{"compound": "PbSnI6", "system": "sheet, +4.8% biaxial strain in its plane", "method": "HSE06+D3(BJ)", "calculated Eg (direct) [eV]": 1.955}
{"compound": "Cd1 Te2 Zn1", "space_group": "R3m", "system": "ε_biax = -1.5% in the (0001) plane", "method": "PBEsol", "calculated Eg (direct) [eV]": 0.787}
{"compound": "Cd1 Pb1 Te2", "space_group": "I4/mcm", "system": "pressurized to 1.5 GPa", "method": "HSE06@PBE", "calculated Eg (direct) [eV]": 0.806}
{"compound": "TiSiO4", "space_group": "Cmmm", "system": "+1.6% biaxial strain in the (010) plane, other dimensions held", "method": "TPSS", "calculated Eg (direct) [eV]": 1.301}
{"compound": "SrZrO3", "space_group": "Pm-3m", "system": "on the lattice of SrTiO3", "method": "revTPSS", "calculated Eg (direct) [eV]": 3.662}
{"compound": "Ca2 F6 K1 Rb1", "space_group": "Fm-3m", "method": "HSE06@PBE", "calculated Eg (direct) [eV]": 8.564}
{"compound": "Zr2GeSiO8", "space_group": "I-4", "system": "+1.6% uniaxial strain along [100]", "method": "LDA", "calculated Eg (direct) [eV]": 3.885}
{"compound": "Hf1 O6 Ti2", "space_group": "I4/mmm", "system": "same cell size and shape as HfSn2O6", "method": "PBEsol", "calculated Eg (direct) [eV]": 1.107}
{"compound": "tetragonal SrC2", "space_group": "I4/mmm", "method": "HSEsol", "calculated Eg (direct) [eV]": 3.721}
{"compound": "Cd2 Se1 Te1", "space_group": "P3m1", "method": "r2SCAN", "calculated Eg (direct) [eV]": 0.759}
{"compound": "cubic perovskite strontium titanium trioxide", "system": "+2% (001) biaxial strain, out-of-plane dimension fixed", "method": "HSE06", "calculated Eg (direct) [eV]": 3.577, "measured": "unstrained SrTiO3 (Pm-3m): smallest direct gap = 3.85 eV (spectroscopic ellipsometry at room temperature)"}
{"compound": "Mo1 O6 W1", "space_group": "P4mm", "method": "LDA", "remark": "doubtful: the gap is so narrow that the bands may be crossed or inverted", "calculated Eg (direct) [eV]": 0.150}
{"compound": "Br1 Cu1 Lu1 N1", "space_group": "P3m1", "method": "PBEsol", "calculated Eg (direct) [eV]": 1.887}
{"compound": "Si3 Sn1", "space_group": "Pmn21", "system": "shear strain of +3.6% between the [010] and [100] directions", "method": "HSE06", "calculated Eg (direct) [eV]": 0.780}
{"compound": "Ga4 S1 Se2 Te1", "space_group": "P3m1", "method": "GW (G0W0@PBEsol)", "calculated Eg (direct) [eV]": 1.053}
{"compound": "Al1 In1 N4 Y2", "space_group": "P3m1", "system": "ε_biax = -1% in the (0001) plane", "method": "LDA", "calculated Eg (direct) [eV]": 1.296}
{"compound": "Ba2ZrTiO6", "space_group": "Fm-3m", "system": "+1.5% biaxial strain in the (001) plane, other dimensions held", "method": "PBEsol", "calculated Eg (direct) [eV]": 2.252}
{"compound": "Al5 As6 Ga1", "space_group": "Pmm2", "method": "GLLB-SC", "calculated Eg (direct) [eV]": 2.517}
{"compound": "tin(IV) oxide (SnO2)", "space_group": "C2221", "method": "LDA", "calculated Eg (direct) [eV]": 1.931, "measured": "SnO2 (P42/mnm): band gap = 3.6 eV (bulk)"}
{"compound": "Al2 As2 In1 Sb1", "space_group": "Cm", "method": "WC", "calculated Eg (direct) [eV]": 0.515}
{"compound": "Cl1 I1 Rb2", "space_group": "R-3m", "method": "PBEsol", "calculated Eg (direct) [eV]": 3.541}
{"compound": "rock-salt barium monosulfide", "space_group": "Fm-3m", "system": "ε_biax = +1.5% in the (001) plane", "method": "GW (G0W0@LDA)", "calculated Eg (direct) [eV]": 3.735, "measured": "unstrained BaS (NaCl type, Fm-3m): smallest direct gap = 3.94 eV (single crystal, 2 K, direct gap at X point)"}
{"compound": "tungsten triselenide (WSe3)", "space_group": "P-421m", "method": "PBE", "calculated Eg (direct) [eV]": 0.926}
{"compound": "Cd5ZnS5Se", "space_group": "P3m1", "system": "at 1.5 GPa", "method": "HSE06@PBE", "calculated Eg (direct) [eV]": 1.586}